Simulation summary

HSE06@PBE run on lanthanum orthotantalate (LaTaO4) (space group P-4m2), in the LuTaO4 lattice finished: computed smallest direct gap = 3.479 eV
HSE run on WMo2O9 (space group P-3m1), pressure: 5 GPa finished: computed smallest direct gap = 1.327 eV
GW (G₀W₀@PBE) run on cubic perovskite potassium metaniobate, shear strain of +0.75% between the [001] and [110] directions finished: computed smallest direct gap = 3.166 eV
PBE0 run on ditantalum pentoxide (Ta2O5) (space group Pmmn) finished: computed smallest direct gap = 5.047 eV; vs expt.: Ta2O5 (Amm2): band gap 4.0 eV (powder, diffuse reflectance)
HSE06+D3(BJ) run on CdZnSeTe (space group P3m1) finished: computed smallest direct gap = 0.815 eV
HSE run on ordered CsBr0.5I0.5 (space group P4/mmm) finished: computed smallest direct gap = 5.095 eV
PBE+D3 run on SnSi2O6 (space group C222), +1.6% (001) biaxial strain finished: computed smallest direct gap = 3.355 eV
LAK run on ZrHfY2O7 (space group Cm), in the Y2HfGeO7 lattice finished: computed smallest direct gap = 4.777 eV
HSE06@PBE run on MoW2S5Se, isolated sheet finished: computed smallest direct gap = 2.268 eV
HSE06@PBE run on BiNbLi2O6 (space group R3), +1.2% (0001) biaxial strain finished: computed smallest direct gap = 2.829 eV
PBE+D3(BJ) run on MoSSe (space group P6_3mc) finished: computed smallest direct gap = 1.595 eV
GGA-PBEsol run on ScN (space group F-43m), on the lattice of InN finished: computed smallest direct gap = 2.342 eV; vs expt.: unstrained ScN (rock-salt, Fm-3m): smallest direct gap 2.1 eV
HSE run on ordered HfS0.6Se1.4 (space group P3m1) finished: computed smallest direct gap = 1.951 eV
WC run on SnTiSr2O6 (space group I4/m) finished: computed smallest direct gap = 2.858 eV
HSE run on NbGaBa2O6 (space group Pmm2) finished: computed smallest direct gap = 2.832 eV
vdW-DF-cx run on ordered GeS0.6Te0.4 (space group R-3m) (remark: doubtful: the gap is so narrow that the bands may be crossed or inverted) finished: computed smallest direct gap = 0.222 eV